CeSb (cerium antimonide) (space group Fm-3m, cubic); PBEsol; magnetic moment: 0.39 μB/atom [measured: saturation moment per atom 1 μB (field-aligned paramagnetic phase above the 1/3 plateau, single crystal, SQUID magnetometry)]
Na2CrF4 (sodium chromium fluoride) (space group P2_1/c, monoclinic), (010) surface, film 14.0 angstroms in thickness; PBEsol+SOC; magnetic moment: 0.57 μB/atom
NaRuBi2O6 (space group P21/c), (001) surface, 4.0 Å film; PBEsol (remark: not the ground state); magnetic moment: 0.28 μB/atom
Ir2Co intermetallic, slab cut parallel to the (110) plane, parent-cubic {100} orientation, thickness of about 9 Å, with replacement of the outermost cobalt by rhodium; MS-PBEl; magnetic moment: 0.26 μB/atom
V2CdCl6 (vanadium cadmium chloride) (space group C2/m, monoclinic), 2D sheet, number of layers: 1; HISS (remark: not the ground state); magnetic moment: 0.67 μB/atom
CaFeNiAs2 (space group I-4m2), (100) surface, 6.0 Å film; WC (remark: not the ground state); magnetic moment: 0.48 μB/atom
B2Ba2MnO6(010) surface (space group C2/m, monoclinic), film 8.0 angstroms in thickness; HSE06 (remark: not the ground state); magnetic moment: 0.45 μB/atom
Mn2Rh6B (manganese rhodium boride) (space group Fm-3m, cubic), (111) surface, film 8.9 angstroms in thickness; r2SCAN; magnetic moment: 1.01 μB/atom
Fe4CoSi (iron cobalt silicide), slab cut parallel to the (101) plane, film thickness ~11 Å, plane indexed on the ordered lattice, Os replacing the outermost Fe atoms; r2SCAN; magnetic moment: 1.66 μB/atom
FeIn2Se4 (iron indium selenide) (space group I-42m, tetragonal), (101) surface, film 5.1 angstroms in thickness; r2SCAN; magnetic moment: 0.57 μB/atom
Ni7Cu2 (space group P-31m); r2SCAN; magnetic moment: 0.52 μB/atom
Ru4Ir4Co intermetallic, slab cut parallel to the (100) plane, film thickness ~8 Å, plane indexed on the ordered lattice, Cu replacing the outermost Ir atoms; PBEsol; magnetic moment: 0.12 μB/atom
TiMnO4 (titanium manganese oxide) (space group I-4m2, tetragonal), (100) surface, film 5.6 angstroms in thickness; PBEsol; magnetic moment: 0.50 μB/atom
IrIn2BiO8 (iridium indium bismuth oxide) (space group Cmmm, orthorhombic); HSE06 (remark: not the ground state); magnetic moment: 0.17 μB/atom
RbMnCl3 (rubidium manganese trichloride) (space group P4/mbm, tetragonal); LDA (remark: not the ground state); magnetic moment: 1.00 μB/atom
CoAu5 intermetallic, slab cut parallel to the (101) plane, parent-cubic {331} orientation, thickness of about 11 Å, with replacement of the outermost gold by silver; HSE12; magnetic moment: 0.37 μB/atom